Simulation summary

Within r²SCAN, a copper dopant on a nickel site in CdNi<sub>4</sub>Yb in F-43m (1/16 substitution) (remark: doubtful: it includes the strain energy of another functional's geometry) is found to have a substitution energy of -0.05 eV.
The (100) surface plane of alpha-tellurium dioxide in P4<sub>1</sub>2<sub>1</sub>2 (9.7 Å thick layer) was studied in PBEsol, where its calculated direct gap E<sub>g</sub>,dir equals 2.815 eV. In the lab, bulk TeO2 (alpha-TeO2 (paratellurite), P41212) shows a smallest direct gap of 3.79 eV (powder, diffuse reflectance spectroscopy).
Within HSE06, Bi substituting for Se in BaAg2GeSe4 in I222 (1 in 16) is found to have a calculated largest energy gap near the Fermi level of 0.744 eV and a calculated HOMO-LUMO gap of 0.000 eV. In the lab, undoped BaAg2GeSe4 (orthorhombic, I222) shows a band gap of 1.57 eV.
A selenium dopant on a phosphorus site (site 2 of 2) in Ga<sub>3</sub>NP<sub>2</sub> in R3 (1/8 substitution) was studied in r²SCAN, where its calculated HOMO-LUMO gap equals 0.000 eV.
Within r2SCAN+rVV10, TiSn3SSe7 in P3m1 is found to have a unit-cell edge length a of 3.749 Å and a cell length c of 24.59 Å.
Within TASK, tetragonal yttrium niobate is found to have a calculated largest energy gap near the Fermi level of 4.974 eV and a calculated HOMO-LUMO gap of 4.974 eV. In experiments on YNbO4 (monoclinic fergusonite, C2/c), the band gap is 4.55 eV (powder, UV-vis diffuse reflectance).
Within r²SCAN, the (100) surface of CaTiIr2Ge in I-4m2 (8.1 Å film) is found to have an average DOS within approximately ±0.2 eV of the Fermi level of 0.641 states/eV per atom.
Within r²SCAN, GeSi<sub>2</sub>Ti<sub>3</sub>Zr<sub>3</sub> in P-62m is found to have a calculated E<sub>gap</sub> of 0.00 eV.
wolframite-type scandium tantalate was studied in PBEsol, where its formation energy equals -3.26 eV atom⁻¹.
A neutral sulfur antisite on the arsenic site (site 1 of 2) in As<sub>3</sub>PS<sub>2</sub>Sc<sub>6</sub> in C2/m (36-atom simulation cell, with respect to the elemental phases) was studied in PET-MAD-S 1.6 (machine-learned potential), where its defect formation energy equals -1.07 eV.
A lead dopant on a gallium site (5-fold site) in Ga<sub>6</sub>Pu in P4/nbm (1/24 substitution) was studied in PET-OMat-S (machine-learned potential) (remark: not the ground state), where its substitution energy equals 0.99 eV.
KLiTa2O6 in R3 was studied in r²SCAN (remark: doubtful), where its orientationally averaged effective hole mass (harmonic average) equals 1.916 mₑ.
Y_V in MAX-phase GaV2C (25% Y) was studied in LDA (remark: doubtful: the average over energy may be far from the value at the Fermi level itself, and can even change the other way), where its average DOS within approximately ±0.4 eV of the Fermi level equals 0.589 states/eV per atom.
Within r²SCAN, the (110) surface of Ta4W3Mo4 in C2/m (13.3 Å film) is found to have a WF of 4.53 eV.
A tantalum dopant on a vanadium site (next to 3 N) in C<sub>3</sub>Ga<sub>2</sub>N<sub>3</sub>V<sub>8</sub> in P-3m1 (with 4.17% tantalum) was studied in r²SCAN, where its unit-cell edge length a equals 2.929 Å, its cell length c equals 22.30 Å, its average bond length at the dopant site (3 nearest neighbors) equals 2.067 Å and its relative change in mean atomic volume equals 0.914 %.
A gallium dopant on a palladium site in PdTa in P4/nmm (1/16 substitution) was studied in MACE-MPA-0 (machine-learned potential), where its substitution energy equals 0.40 eV.
The (10-10) surface plane of In<sub>3</sub>Ir<sub>2</sub>Mg<sub>3</sub>Pd in P-62m (19.9 Å thick layer) was studied in r2SCAN-L, where its average DOS within approximately ±0.2 eV of the Fermi level equals 0.408 states/eV per atom.
The (100) surface plane of Ba<sub>2</sub>I<sub>2</sub>MgS<sub>2</sub> in I4/mmm (12.4 Å thick layer) was studied in r²SCAN, where its calculated direct gap E<sub>g</sub>,dir equals 2.726 eV.
Within PBEsol, a carbon dopant on an oxygen site (next to 2 Sn) in lanthanum stannate pyrochlore (1/28 substitution) is found to have a substitution energy of 8.27 eV.
Ta substituting for Zr (site 1 of 2) in Zr2Pt2Se7Te in P3m1 (1 in 6) was studied in HSE06+D3(BJ) (remark: doubtful: it includes the strain energy of another functional's geometry), where its substitution energy equals 2.58 eV.
Pd<sub>3</sub>Pu<sub>2</sub>Zn in R-3m was studied in LDA, where its net spin moment equals 1.89 μB per atom.
Within PBEsol, the (010) surface of La2MnNiO6 in P21/c (10.8 Å film) is found to have a net spin moment of 0.50 μB per atom.
Cd<sub>3</sub>Hg<sub>2</sub>O<sub>6</sub>Zn in Cm was studied in HSE06 (remark: doubtful), where its orientationally averaged effective hole mass (harmonic average) equals 1.046 mₑ.
Within HSE06, the (001) surface plane of BrCsO<sub>4</sub> in I4<sub>1</sub>/amd (14.8 Å thick layer) is found to have a conduction band minimum below the vacuum level of 2.67 eV.
An arsenic dopant on a sulfur site in SSeSi in C2/m (with 6.25% arsenic) was studied in optB86b-vdW, where its total magnetization of the cell equals 1 μ_B and its largest atomic spin magnetic moment equals 0.333 μ_B.
Within r2SCAN+D3(BJ), the (11-20) surface of Ti2N in P-31m (10.2 Å film) is found to have an average DOS within approximately ±0.2 eV of the Fermi level of 0.949 states/eV per atom.
Within HSE06, MgY4In3 in I4/mmm (remark: doubtful: it includes the strain energy of another functional's geometry) is found to have a formation energy of -0.52 eV atom⁻¹.
An oxygen dopant on a carbon site in vanadium aluminum carbide MAX phase (1/8 substitution) was studied in PBEsol, where its average DOS within approximately ±0.4 eV of the Fermi level equals 0.567 states/eV per atom.
Within PET-OMat-S (machine-learned potential), an indium dopant on an aluminum site in AlMg<sub>4</sub>Pt<sub>5</sub> in P4/mmm (1/4 substitution) is found to have a substitution energy of 1.87 eV.
An oxygen dopant on a fluorine site (site 1 of 3) in CuF<sub>5</sub>Zn in C2/c (1/20 substitution) was studied in B3LYP (remark: not the ground state; doubtful: the result may have an error that comes from the set-up or the analysis), where its calculated largest energy gap near the Fermi level equals 2.278 eV.
A neutral platinum antisite on the rhodium site (4-fold site) in Ca<sub>2</sub>PtRh<sub>3</sub>Sn<sub>4</sub> in P-4m2 (30-atom simulation cell, with respect to the elemental phases) was studied in BEEF-vdW (remark: doubtful: it includes the strain energy of another functional's geometry), where its defect formation energy equals 0.01 eV.
Within r2SCAN+rVV10, BaCoO<sub>8</sub>V<sub>2</sub> in P-3 is found to have a largest atomic spin magnetic moment of 3.277 μ_B.